First-principles data

At the PBEsol+DMFT level, GaFe7 [I4/mmm, No. 139] shows a maximum PM-phase persistent d-shell moment of 2.328 μ_B and a largest instantaneous d-electron local moment of 2.618 μ_B.
At the GFN1-xTB (tight binding) level, AlGaIn2P4 [R3m, No. 160] ((0001) in-plane biaxial strain of +1.6%, no out-of-plane cell relaxation) shows an energy relative to the unstrained structure of 5.822 meV atom⁻¹ and a mean in-plane normal stress in the tension-positive convention of 2.371 GPa.
According to DFT-r2SCAN, Sn4Ni3 [C2/m, No. 12] (-1.2% uniaxial deformation along [100]) has a lattice constant a of 12.04 Å, a lattice parameter b of 4.075 Å, a cell length c of 5.216 Å, a ρ_calc of 8.757 g/cm3, a nearest-neighbor distance averaged over all atoms of 2.583 Å and a shortest bond length from Sn to its first coordination sphere of 2.520 Å. As measured, Sn4Ni3 (C2/m) has a = 12.214, b = 4.06, c = 5.219 Å (diffraction, on the paper's own axes). As measured, unstrained Sn4Ni3 (C2/m) has a density of 8.65 g/cm³ (298 K).
At the HISS level, Sn2RuRhBa [P4/nmm, No. 129] (remark: doubtful: the k-mesh, or the interpolation on it, may be too coarse) shows a density of states within about 0.2 eV of the Fermi energy of 0.459 states/eV per atom.